| crystal | space group | case | experiment | functional | remark | result |
|---|---|---|---|---|---|---|
| NiBi2Te4 | - | ultrathin sheet | - | r2SCAN | - | work function φ 4.42 eV |
| TiNbAl6 | Cmmm | -1.5% uniaxial deformation along [100], cell otherwise fixed | - | PBE | - | DOS near EF (about ±0.2 eV) 0.311 states/eV per atom; strain energy Es 3.333 meV per atom; uniaxial stress (tension positive) -4.643 GPa |
| InBSH4 | F-43m | - | - | PET-MAD-S 1.6 (machine-learned potential) | - | bulk modulus K 57 GPa |
| ordered Cd0.5Zn0.5S | Ima2 | -1.5% isotropic strain within the (100) plane | - | r2SCAN | - | volume per atom 22.0 Å³/atom |
| lithium hexafluorobismuthate | R-3 | - | - | PBEsol | - | formation energy per atom -2.18 eV per atom |
| KF | Fm-3m | -1% uniaxial strain along [001] | unstrained KF (Fm-3m): highest zone-centre phonon 185.8 cm⁻¹ | r²SCAN+D3(BJ)-ATM | without LO-TO splitting | maximum zone-center phonon frequency (no LO-TO splitting) 217 cm^-1 |
| Sc3TiN4 | Pm-3m | fixed YSc3N4 cell | - | PBE | - | DOS near EF (about ±0.2 eV) 0.204 states/eV per atom; G_Hill 115.2 GPa; VRH Young's modulus 263.6 GPa; C11 225.2 GPa; C12 72.50 GPa; C44 151.8 GPa |
| BAlN2 | P3m1 | - | - | GLLB-SC | - | calculated smallest direct gap 7.100 eV |
| t-zirconium dioxide | - | +1% isotropic strain within the (110) plane | unstrained ZrO2 (tetragonal, P42/nmc): band gap 5.8 eV | LDA | - | calculated energy gap 3.97 eV |
| ordered In0.25Ga0.75Se | P3m1 | uniaxial [11-20] strain of +1.5% | - | GW (G0W0 from PBE) | - | calculated energy gap 1.15 eV |
| BeCdO2 | P3m1 | - | - | AM05 | - | calculated energy gap 0.72 eV |
| ordered CuIn0.5Al0.5O2 | P-3m1 | - | - | PBE | - | average electron effective mass 0.53 m_0 |
| NiCu3 | Fm-3m | - | - | LDA | - | DOS near EF (about ±0.2 eV) 0.395 states/eV per atom; average Fermi velocity 6.042 10⁵ m/s |
| Cd2PCl | - | ultrathin sheet, uniaxially strained in-plane by +0.8%, normal to a shortest lattice vector | - | MS2 | doubtful | ionization potential 4.55 eV |
| Co3GaN | Pm-3m | - | - | LDA | - | net magnetization 0.39 μB per atom |
| WHf3O8 | P2/m | fixed WRu3O8 cell | - | revTPSS | - | DOS near EF (about ±0.4 eV) 0.389 states/eV per atom |
| NbMo | R-3m | - | - | PBEsol | - | lowest optical-branch frequency at the BZ center (negative for an imaginary mode) 175.8 cm^-1 |
| Hf3Co3GeSi2 | P-62m | - | - | SevenNet-0 (machine-learned potential) | without LO-TO splitting | maximum zone-center phonon frequency (no LO-TO splitting) 325 cm^-1 |
| ordered Hf0.75Zr0.25S2 | Amm2 | - | - | SCAN | - | average electron effective mass 0.48 m_0 |
| high cristobalite (silicon dioxide) | - | uniaxial [111] strain of +1.2% | unstrained SiO2 (rutile (stishovite), P42/mnm): highest zone-centre phonon 967 cm⁻¹ (Raman scattering) | PBEsol | without LO-TO splitting | maximum zone-center phonon frequency (no LO-TO splitting) 1182 cm^-1 |
| Ga4S3Te3 | Immm | - | - | r2SCAN | - | unit cell dimension a 3.832 Å; lattice parameter b 5.587 Å; cell parameter along the c axis 20.84 Å; volumetric mass density 5.643 g cm⁻³; mean nearest-neighbour distance 2.629 Å; shortest S–neighbor distance in the first coordination shell 2.408 Å |
| NiAuSi4 | P4/mmm | under an applied pressure of 4.5 GPa | - | PBE | - | ΔV/V0 -3.376 % |
| BaCuRuAs2 | I-4m2 | +3% uniaxial strain along [001] | - | PBE | - | DOS near EF (about ±0.2 eV) 0.777 states/eV per atom; strain energy Es 2.705 meV per atom; uniaxial stress (tension positive) 1.351 GPa |
| MoVS4 | P-6m2 | - | - | PBE+D3(BJ) | - | net magnetization 0.13 μB per atom |